Calculated properties

Formula; Symmetry; System; Functional; Remark; Result; lab value
GeVCSn; P-4m2; -; PBE; -; E_f 0.54 eV per atom; -
Pt2Ni2SiGe3; Pm; -; PBEsol; -; atomic volume 14.4 Å³ per atom; -
SnSe; P4/nmm; -; rev-vdW-DF2; doubtful: the cell is unstable against strain in DFT; "C11 20.65 GPa; C12 69.06 GPa; C13 16.26 GPa; C33 25.69 GPa; C44 4.13 GPa"; -
HgCdS2; P63mc; +2.25% shear strain between [0001] and [11-20]; PBEsol; -; "average nearest-neighbor distance 2.533 Å; minimum first-shell distance around S 2.527 Å; distance from S to its farthest first-shell neighbor 2.550 Å"; -
ReTiS2Te2; P3m1; -; rev-vdW-DF2; -; atomic volume 22.0 Å³ per atom; -
AlAgCo; Pm; at 2.5 GPa; PBE; -; "density of states within about 0.4 eV of the Fermi energy 0.892 states/eV per atom; spin polarization P close to the Fermi level -54.29 %; largest on-site spin moment 1.084 Bohr magnetons"; -
Co2TaTiSi2; Pmn2_1; +1% uniaxial strain along [001]; PBEsol; -; "density of states within about 0.4 eV of the Fermi energy 0.648 states/eV per atom; E_strain 1.116 meV per atom; uniaxial stress σ (positive in tension) 2.802 GPa"; -
GaBi3Br3; Pm-3m; -; PBE; -; atomic volume 33.2 Å³ per atom; -
InGa5Sc2N8; P-42m; +2% uniaxial strain along [001]; PBEsol; -; atomic volume 12.6 Å³ per atom; -
TaAlLi4O6; Amm2; -3% biaxial strain in the (100) plane; PBEsol; -; electron effective mass m* 1.28 m_0; -
bcc In; -; -; r2SCAN; -; atomic volume 26.3 Å³ per atom; In (I4/mmm): volume 26.14 Å³/atom (diffraction)
SnBi2ZnO6; Cm; -; BLYP; doubtful: it includes the strain energy of another functional's geometry; E_f -1.33 eV per atom; -
HfS2; -; two-dimensional (2D) nanosheet, -1% uniaxial strain along a shortest lattice vector; HSEsol; -; calculated energy gap 1.97 eV; -
3C-SiC; -; -; GW (G₀W₀@PBE); -; calculated smallest valence-to-conduction band gap at the same k-point 5.615 eV; smallest direct gap 6.0 eV (cubic, 300 K)
Sc2O3; R3m; -; PBE; -; atomic volume 12.5 Å³ per atom; Sc2O3 (Ia-3): volume 11.96 Å³/atom (diffraction)
CoPtOSe; R3m; -; PBE; -; "unit-cell parameter a 3.139 Å; lattice parameter c 20.00 Å; crystallographic density D_x 10.19 g/cc; average nearest-neighbor distance 2.075 Å; minimum first-shell distance around O 1.998 Å; distance from O to its farthest first-shell neighbor 2.059 Å"; -